| crystal | space group | case | theory | remark | largest spin moment on one atom [μB] | experiment |
|---|---|---|---|---|---|---|
| MnSc2Ba2O6 | I4/mmm | - | rSCAN | - | 3.680 | - |
| CrNa2P2O8 | Pba2 | - | r²SCAN | - | 2.040 | - |
| Hg2MnTe3 | Cm | - | HSEsol | - | 4.385 | - |
| MgV2O4 | I41/amd | +1% biaxial strain in the (001) plane | vdW-DF-cx | doubtful: differences from other cells or methods may come from unequal k-meshes, smearings or other settings | 1.490 | unstrained MgV2O4 (I41/amd): ordered moment 0.7 μB (for V, neutron diffraction) |
| MnHgSeTe | P3m1 | - | PW91+U | - | 4.587 | - |
| VGaS2Se2 | Pm | - | DFT-LDA | doubtful | 0.000 | - |
| NiBaF4 | Cmc21 | +1.5% axial strain in the [100] direction | vdW-DF | - | 1.705 | unstrained NiBaF4 (orthorhombic, Cmc21): ordered moment 1.96 μB (for Ni, 4.2 K) |
| FeBaC2O6 | R-3c | - | PBE+U | - | 3.760 | - |
| VMnO2F4 | P31 | - | r²SCAN | - | 3.700 | - |
| MgCuO2 | Amm2 | - | GGA-PBE | - | 0.255 | - |
| AgCrO2 | P2/m | - | GGA-PBEsol | - | 2.243 | - |
| Co4MgO5 | P3m1 | - | PBE+U | - | 2.690 | - |